Ag3PS4 in No. 215, +1% biaxial strain in the (111) plane by CAM-B3LYP -> V/N 23 Å³/atom; vs lab value: unstrained Ag3PS4 (Pmn21): volume 21.32 Å³/atom (diffraction)
CaPdCuGa in R3m by PBEsol -> θ_D^el 269.4 K